Simulation summary

| Formula | Space group | System | Theory | Remark | Result | measured |
|---|---|---|---|---|---|---|
| Rb2Ag2SeTe | P-6m2, No. 187 | neutral Ag_Te, 24-atom cell | hybrid DFT (HSE06) | doubtful: the moment doesn't fit the electron count, so bands are partly filled on this k-mesh | computed maximum gap around the Fermi energy 1.135 eV; computed HOMO-LUMO energy gap ΔEHL 0.000 eV; total magnetic moment per cell 0.750 Bohr magnetons; maximum local spin moment 0.056 Bohr magnetons | - |
| KCr3S5 | C2/m | neutral S vacancy (site 4 of 5), 36-atom cell | ωB97X | not the ground state; doubtful | computed maximum gap around the Fermi energy 5.288 eV | - |
| jimboite (Mn3B2O6) | - | N_O (site 2 of 2), 1 in 24 | hybrid DFT (HSE06) | not the ground state | computed maximum gap around the Fermi energy 1.941 eV; computed HOMO-LUMO energy gap ΔEHL 1.941 eV; total magnetic moment per cell 59 Bohr magnetons; maximum local spin moment 4.462 Bohr magnetons | - |
| Sr2FeAs2O6 | C2/m, No. 12 | neutral O_i, 33-atom cell | DFT (PBEsol) | - | computed maximum gap around the Fermi energy 0.786 eV; computed HOMO-LUMO energy gap ΔEHL 0.058 eV | - |
| SiCl2 | Pnma, No. 62 | As_Si, 1 in 8 | HSE06+D3(BJ) | doubtful | computed maximum gap around the Fermi energy 1.702 eV; total magnetic moment per cell 0.000 Bohr magnetons; maximum local spin moment 0.000 Bohr magnetons | - |
| LaAgCdP2 | P3m1 | Ni substituting for Ag, 1 in 9 | DD-r2SCANH | doubtful | computed maximum gap around the Fermi energy 0.629 eV; computed HOMO-LUMO energy gap ΔEHL 0.629 eV | - |
| cinnabar-type CdTe | - | Mo_Cd, 1 in 12 | hybrid DFT (HSE06) | doubtful | computed maximum gap around the Fermi energy 0.373 eV | undoped CdTe (F-43m): band gap 1.45 eV (298 K) |
| 1T-HfS2 | P-3m1, No. 164 | Sr_Hf, 1 in 9 | r2SCAN+rVV10 | - | computed maximum gap around the Fermi energy 1.476 eV; computed HOMO-LUMO energy gap ΔEHL 0.000 eV | undoped HfS2 (1T layered, P-3m1): band gap 2.0 eV |
| Be2CdSe3 | Fdd2, No. 43 | - | SCAN | - | computed maximum gap around the Fermi energy 2.816 eV; computed HOMO-LUMO energy gap ΔEHL 2.816 eV | - |
| KNaZnO2 | C2/c, No. 15 | - | hybrid DFT (HSE06) | - | computed maximum gap around the Fermi energy 3.396 eV; computed HOMO-LUMO energy gap ΔEHL 3.396 eV | - |
| Rb3Li2I5 | Immm, No. 71 | Se_I (4-fold site), 1 in 25 | hybrid DFT (HSE06) | - | computed maximum gap around the Fermi energy 2.568 eV; computed HOMO-LUMO energy gap ΔEHL 1.554 eV; total magnetic moment per cell 1 Bohr magnetons; maximum local spin moment 0.509 Bohr magnetons | - |
| α-bismuth triselenide | - | aluminum dopant on a bismuth site, 1/14 substitution | hybrid DFT (HSE06) | - | computed maximum gap around the Fermi energy 1.116 eV; computed HOMO-LUMO energy gap ΔEHL 1.116 eV | undoped Bi2Se3 (tetradymite type, R-3m): band gap 0.28 eV |
| Y3Ag3SnSe8 | R-3m, No. 166 | Pt_Ag, 1 in 6 | hybrid DFT (HSE06) | - | computed maximum gap around the Fermi energy 0.418 eV; computed HOMO-LUMO energy gap ΔEHL 0.000 eV | - |
| Sr2CoZnO2Se2 | Cm | - | r2SCANh | - | computed maximum gap around the Fermi energy 2.582 eV; computed HOMO-LUMO energy gap ΔEHL 2.582 eV; maximum local spin moment 2.382 Bohr magnetons | - |
| InGaSSe | R3m, No. 160 | Cd_Ga (next to 1 In and 3 Se), 1 in 8 | HSE06+D3(BJ) | - | computed maximum gap around the Fermi energy 0.976 eV; computed HOMO-LUMO energy gap ΔEHL 0.000 eV | - |
| RbKCaH4 | I4mm | neutral Ca vacancy, 35-atom cell | hybrid DFT (HSE06) | - | computed maximum gap around the Fermi energy 1.808 eV; computed HOMO-LUMO energy gap ΔEHL 0.396 eV; total magnetic moment per cell 2 Bohr magnetons; maximum local spin moment 0.315 Bohr magnetons | - |
| Mg2Cd4Zn2PTe7 | Cm, No. 8 | close pair | r2SCAN+D4 | - | computed maximum gap around the Fermi energy 1.573 eV; computed HOMO-LUMO energy gap ΔEHL 0.000 eV | - |
| Ga6AlP5As2 | P1, No. 1 | Zn_Ga (site 5 of 6), 1 in 12 | DFT (PBEsol) | - | computed maximum gap around the Fermi energy 1.290 eV; computed HOMO-LUMO energy gap ΔEHL 0.000 eV | - |
| AgCoF4 | Cmmm, No. 65 | - | r2SCANh | not the ground state | computed maximum gap around the Fermi energy 1.245 eV; computed HOMO-LUMO energy gap ΔEHL 1.245 eV; maximum local spin moment 3.234 Bohr magnetons | - |
| InYAl2N4 | P3m1 | under +3% of biaxial strain in the (0001) plane (on the ordered crystal's own axes) | hybrid DFT (HSE06) | - | computed maximum gap around the Fermi energy 2.401 eV; computed HOMO-LUMO energy gap ΔEHL 2.401 eV | - |
| Mg2InVO6 | R3 | - | TPSS | - | computed maximum gap around the Fermi energy 1.951 eV; computed HOMO-LUMO energy gap ΔEHL 1.951 eV | - |
| Cs7Fe4F15 | P2_1/c, No. 14 | - | hybrid DFT (HSE06) | doubtful | computed maximum gap around the Fermi energy 3.228 eV | - |
| CdP2 | Pna2_1, No. 33 | Au_Cd, 25% Au | DFT (LDA) | - | computed maximum gap around the Fermi energy 1.027 eV; computed HOMO-LUMO energy gap ΔEHL 0.000 eV | undoped CdP2 (phase not stated): band gap 2.02 eV |
| B1 PbS | - | - | hybrid DFT (HSE06) | - | computed maximum gap around the Fermi energy 0.828 eV; computed HOMO-LUMO energy gap ΔEHL 0.828 eV | band gap 0.41 eV (direct) |